compound & symmetry & system & theory & remark & result & experiment \\
\hline
LaCuF4 & P4/mmm & - & DD-r2SCANH & - & calculated minimum direct band gap 4.946 eV & - \\
Ag2CuAl6 & Immm & - & DFT-PBEsol & - & bulk modulus B 96 GPa & - \\
CsTlMnCl4Br2 & I-4m2 & - & PET-OMat-S (machine-learned potential) & - & mean atomic volume 31.4 A^3/atom & - \\
SiC & P-4m2 & -0.5% biaxial strain in the (001) plane & N12 & - & mean atomic volume 9.9 A^3/atom & unstrained SiC (24-layer polytype, R3m): volume 10.37 Å³/atom (diffraction) \\
PtPdPb4 & P4/mmm & - & PET-OMat-S (machine-learned potential) & - & mean atomic volume 26.6 A^3/atom & - \\
Ge2SSeTe2 & P2 & using the Sn2SSeTe2 cell parameters & DFT (r2SCAN) & - & strong optical absorption onset E_onset at 10 μm⁻¹ 1.084 eV; reflectivity R(λ = 589 nm) 46.86 %; refractive index n (λ = 589 nm) 3.005; imaginary refractive index (589 nm) 2.565; refractive index n (λ = 193 nm) 1.486; imaginary refractive index (193 nm) 1.784 & - \\
ZrCrNi4Te6 & Pm & using the ZrTiNi4Te6 cell parameters & r2SCAN+rVV10 & doubtful & mean nearest-neighbour (NN) spacing 2.552 Å; Cr-site bond length averaged over the 10 nearest neighbours 2.793 Å & - \\
In7GaP2As6 & Pmm2 & (001) in-plane biaxial strain of -1% & B3LYP & - & calculated minimum direct band gap 0.887 eV & - \\
Ir2CoPt & P4mm & up-up-down-down magnetic structure & DFT (LDA) & - & density of electronic states g(E) within roughly 0.4 eV on either side of the Fermi level 1.268 states/eV per atom; largest local magnetic moment (spin contribution) 1.008 Bohr magnetons & - \\
Ag3HfF7 & Cm & +2.4% uniaxial strain along [100], other dimensions held & DFT (r2SCAN) & - & calculated bandgap 2.04 eV & - \\
Ba2CoPtN & P4/mmm & - & TM & not the ground state; doubtful & mean atomic volume 22.1 A^3/atom & - \\
Y4LuP5 & I4/m & - & LAK & - & density of electronic states g(E) within roughly 0.2 eV on either side of the Fermi level 0.049 states/eV per atom & - \\
PtNiSi2 & Pm & -1.6% biaxial strain in the (001) plane & DFT-PBEsol & - & calculated bandgap 0.00 eV & - \\
Ag2CoNiAl4 & P4mm & using the Ru2CoNiAl4 cell parameters & PBEsol+DMFT & - & largest lasting magnetic moment of any d shell in the paramagnetic regime 0.316 Bohr magnetons; maximum instantaneous local moment of a d shell 1.315 Bohr magnetons; QP mass enhancement 1.392 & - \\
WMo2S6 & - & nanosheet & hybrid DFT (HSE06) & - & electron affinity 4.17 eV & - \\
Co2Pt & Cmcm & parallel spin configuration & DFT (LDA) & - & mean atomic volume 11.8 A^3/atom & - \\
NbWS4 & P2/m & - & r2SCAN+D3(BJ) & - & mean atomic volume 18.8 A^3/atom & - \\
NpRh2Ge2 & I4/mmm & +4.5% [001] uniaxial strain, lateral dimensions fixed & MACE-MPA-0 (machine-learned potential) & - & strain energy per atom 18.43 meV/atom; uniaxial stress σ (positive in tension) 6.638 GPa & - \\
Ti3B2O & C2/m & - & r2SCAN+D3(BJ)-ATM & - & density of electronic states g(E) within roughly 0.4 eV on either side of the Fermi level 0.255 states/eV per atom & - \\
C6H16Al2Cl4N2 & P-1 & at 1.5 GPa & rVV10 & - & mean atomic volume 10.2 A^3/atom & - \\
RbCrS2 & C2/c & - & PET-OMat-S (machine-learned potential) & doubtful: it relaxed to a cell whose proportions differ from the given one's by over 8% & bulk modulus B 21 GPa & - \\
Cr2CdC & Cm & spins up-up-down & DFT-PBEsol & doubtful & net magnetic moment μ 0.05 Bohr magnetons per atom & - \\
Cr2FeGaN & P4/mmm & -1.2% biaxial strain in the (001) plane & MACE-MPA-0 (machine-learned potential) & - & mean atomic volume 10.8 A^3/atom & - \\
BaSrNi2Rh4In8 & P2/m & - & DFT (r2SCAN) & - & Ni-site bond length averaged over the 14 nearest neighbours 2.911 Å & - \\